Simulation summary

Crystal & Symmetry & experimental value & Theory & Remark & net spin moment [μB/atom] \\
\hline
Ca2NiPd & Fm-3m & - & r2SCAN+rVV10 & - & 0.00 \\
AgBa2O2I & No. 166 & - & r2SCAN+rVV10 & - & 0.00 \\
Ti2AgN & No. 194 & - & r²SCAN & - & 0.00 \\
LiLaGe & No. 62 & - & r²SCAN & - & 0.00 \\
cubic CdO2 & Pa-3 & - & r2SCAN+rVV10 & - & 0.00 \\
Cs2Ba5Au10Sn2 & R-3m & - & GGA-PBE & - & 0.00 \\
CsPt5GaP2 & No. 123 & - & r2SCAN+rVV10 & - & 0.00 \\
Ga2ZrTeO8 & No. 3 & - & r²SCAN & - & 0.00 \\
MgSnI4 & No. 162 & - & r2SCAN+rVV10 & - & 0.00 \\
chalcopyrite CuGaTe2 & I-42d & - & HSE & - & 0.00 \\
Na2Sc4Pd5 & No. 139 & - & r2SCAN+rVV10 & - & 0.00 \\
KLi5Nb6O12 & No. 157 & - & r²SCAN & - & 0.00 \\
AgAl5S8 & F-43m & - & r²SCAN & - & 0.00 \\
Na3HoCl6 & P21/c & - & r2SCAN+rVV10 & 4f moments left out & 0.00 \\
VNiPt7 & No. 149 & - & r²SCAN & - & 0.06 \\
NaSr4N2I3 & No. 166 & - & r2SCAN+rVV10 & - & 0.00 \\
Sr3V2O8 & No. 166 & - & r²SCAN & - & 0.00 \\
Th2Ir2Pb & No. 65 & - & GGA-PBEsol & - & 0.00 \\
Heusler Co2MnGe & - & saturation moment per atom 1.278 μB (saturation magnetisation) & r²SCAN & - & 1.25 \\
ThMg2 & Fd-3m & - & r²SCAN & - & 0.00 \\
LiTbCl4 & No. 88 & - & r2SCAN+rVV10 & 4f moments left out & 0.00 \\
Er2NiBi2 & R3m & - & GGA-PBEsol & 4f moments left out & 0.00 \\
NdCoAl4 & No. 51 & - & r²SCAN & 4f moments left out & 0.00 \\
Na2LiYH6 & No. 14 & - & r²SCAN & - & 0.00 \\